Calculated properties

compound  symmetry  system  method  remark  highest zone-center phonon [cm-1]  lab value
monoclinic ZrCaF$_{6}$  C2/m  using the CaTiF$_{6}$ cell parameters  DFT-PBEsol  without LO-TO splitting  631  unstrained ZrCaF6 (Fm-3m): highest zone-centre phonon = 637 cm⁻¹ (powder, 295 K, micro-Raman)
monoclinic PbThLi$_{2}$Se$_{4}$  P2/m  -  DFT-r2SCAN  without LO-TO splitting  233  -
hexagonal Ag$_{3}$CuTi$_{2}$  P$\bar{6}$m2  -0.75% (11$\bar{2}$0) biaxial strain  DFT-PBEsol  without LO-TO splitting  239  -
orthorhombic InAuPt  Imma  -  DFT-PBEsol  without LO-TO splitting  203  -
tetragonal Al$_{2}$HfSi  I4/mmm  -  DFT-HSE06  without LO-TO splitting  342  -
ZnTe  P3m1  -  DFT-r2SCAN  without LO-TO splitting  202  ZnTe (zinc blende, F-43m): highest zone-centre phonon = 177 cm⁻¹ (single crystal, 300 K, off-resonance Raman)
tetragonal Al$_{2}$In$_{2}$La  I4/mmm  -  DFT-PBEsol  without LO-TO splitting  248  -
wolframite-type VInO$_{4}$  -  at 3 gigapascals  DFT-r2SCAN  without LO-TO splitting  841  VInO4 (Cmcm) at ambient pressure: highest zone-centre phonon = 918 cm⁻¹ (Raman)
orthorhombic InB$_{6}$P$_{7}$  Imm2  -  MACE-MPA-0 (machine-learned potential)  without LO-TO splitting  545  -
TiTa3  Immm  at 8 GPa  DFT-r2SCAN  without LO-TO splitting  236  -
tetragonal GaIr$_{2}$Mg  P4/mmm  +0.75% (100) biaxial strain  PET-OMAD-S (machine-learned potential)  without LO-TO splitting  356  -
rhombohedral La$_{2}$SbTe  R$\bar{3}$m  -  DFT-HSE06  without LO-TO splitting  151  -
Mg3Zn2S3Se2  R3m  on the lattice of Cd3Zn2S3Se2  DFT-r2SCAN  without LO-TO splitting  364  -
hexagonal NbB$_{2}$  -  -1.6% (10$\bar{1}$0) biaxial strain  DFT-PBEsol  without LO-TO splitting  867  -
triclinic H$_{3}$F$_{2}$  P1  at 3 gigapascals  r2SCAN+D3(BJ)  without LO-TO splitting  4436  -
tetragonal CoLi$_{2}$Sr$_{2}$O$_{2}$S$_{2}$  I4/mmm  -0.75% axial strain in the [001] direction  DFT-PBEsol  without LO-TO splitting  563  -
tetragonal BSi$_{2}$As  I$\bar{4}$2d  -  SOGGA  without LO-TO splitting  754  -
MnFeGa2  Fm-3m  -  DFT-r2SCAN  without LO-TO splitting  227  -
cubic TlLi$_{3}$  Fm$\bar{3}$m  +1% (111) biaxial strain  rev-vdW-DF2  without LO-TO splitting  347  -
rhombohedral CdSiF$_{6}$  R$\bar{3}$  -1% (10$\bar{1}$0) biaxial strain  SevenNet-0 (machine-learned potential)  without LO-TO splitting  678  -
tetragonal Cd$_{4}$SnSe$_{5}$  I$\bar{4}$  +3% biaxial (001) strain at constant perpendicular cell length  DFT-r2SCAN  without LO-TO splitting  160  -
hexagonal YCsO$_{2}$  P6$_{3}$/mmc  -  DFT-r2SCAN  without LO-TO splitting  498  -
tetragonal WSc  P4/nmm  using the TiW cell parameters  DFT-PBEsol  without LO-TO splitting  308  -
tetragonal AlCa$_{3}$N$_{3}$  P4/mmm  -  PET-MAD-S 1.6 (machine-learned potential)  without LO-TO splitting  930  -
NiAs-type MgTe  -  strained +1.5% in shear between [1$\bar{1}$00] and [11$\bar{2}$0]  DFT-r2SCAN  without LO-TO splitting  308  -
orthorhombic ZnMg$_{3}$O$_{4}$  Cmmm  at 6 gigapascals  DFT-PBEsol  without LO-TO splitting  581  -
beta-ZrBaF$_{6}$  -  -1.5% (001) biaxial strain  DFT-HSE06  without LO-TO splitting  560  -
trigonal GaInPSb  P3m1  strained +2.25% in shear between [0001] and [1$\bar{1}$00]  DFT-HSE06  without LO-TO splitting  334  -
1T-Sc2CCl2  P-3m1  -  HSE06+D3(BJ)  without LO-TO splitting  631  -
Cd3SSeTe  Cm  -  DFT (LDA)  without LO-TO splitting  275  -
orthorhombic RhTa  Pmma  -  HISS  without LO-TO splitting  203  -
CaGa2S2Se2  Cccm  -  DFT-HSE06  without LO-TO splitting  386  -